formula; symmetry; case; method; remark; result; lab value
Ba3ZrTi2O9; Cmm2; at 5 GPa; PBEsol; -; computed band gap 2.15 eV; -
NbZr2CN2; I4mm; in the unit cell of HfZr2CN2; PBE; -; "mean distance to the nearest neighbour 2.265 Å; mean distance from the Nb site to its 6 nearest neighbours 2.298 Å"; -
CdZnS2; P3m1; biaxially strained by +3% in the (11-20) plane; PBEsol; -; mean electron effective mass 0.13 m_e; -
GaBP2; P-4m2; -; LDA; -; "shear modulus (Hill average) 87.17 GPa; Young's modulus (Hill average) 211.2 GPa; elastic constant C11 244.0 GPa; elastic constant C12 36.56 GPa; elastic constant C13 76.02 GPa; elastic constant C33 235.7 GPa"; -
BaAl2TiO6; P4/mmm; -; SevenNet-l3i5 (machine-learned potential); -; volume 10.5 Å³/atom; -
AgLiTaNbO6; R3; -2% uniaxial deformation along [0001]; MACE-MPA-0 (machine-learned potential); -; "energy relative to the unstrained cell 2.246 meV/atom; uniaxial stress, positive in tension -3.007 GPa"; -
Fe2PtNi; I4/mmm; -; PBEsol; -; "density of states within about 0.2 eV of the Fermi level 0.619 states/eV per atom; mean Fermi velocity 4.317 10⁵ m/s; spin polarisation near the Fermi level -36.63 %; largest spin moment on one atom 2.694 μB"; -
KHgSb; P63/mmc; -4.5% uniaxial deformation along [1-100]; PBEsol; -; volume 33.4 Å³/atom; -
GeBi2SeTe3; -; 2D sheet; HSE06@PBE; doubtful; ionization energy 4.72 eV; -
ScGaN2; C2/m; +3% biaxial strain in the (001) plane; PET-MAD-S 1.6 (machine-learned potential); -; volume 10.8 Å³/atom; -
GaNO4; P3221; -; SevenNet-l3i5 (machine-learned potential); -; "shear modulus (Hill average) 31.49 GPa; Young's modulus (Hill average) 82.98 GPa; elastic constant C11 102.6 GPa; elastic constant C12 49.94 GPa; elastic constant C13 56.04 GPa; elastic constant C33 175.4 GPa"; -
Mg2CdZnSe4; P4/mmm; -2.25% biaxial strain in the (110) plane, other dimensions held; r2SCAN; -; "mean distance to the nearest neighbour 2.693 Å; shortest distance from Se to its first shell of neighbours 2.693 Å; longest distance from Se to its first shell of neighbours 2.720 Å"; -
FePtCo6; P4/mmm; -; MACE-MPA-0 (machine-learned potential); -; elastic constant C44 124.7 GPa; -
MgCdS2; P3m1; in the unit cell of MgCdSe2; HSE06@PBE; -; computed band gap 2.39 eV; -
LiBiO2; P4mm; biaxially strained by +3% in the (100) plane; r²SCAN+D4; -; volume 14.3 Å³/atom; unstrained LiBiO2 (Ibam): volume 14.51 Å³/atom (diffraction)
L10 NiFe; P4/mmm; under uniaxial strain of +1.6% in the [001] direction, other dimensions fixed; SevenNet-0 (machine-learned potential); without LO-TO splitting; highest zone-center phonon frequency 280 cm-1; -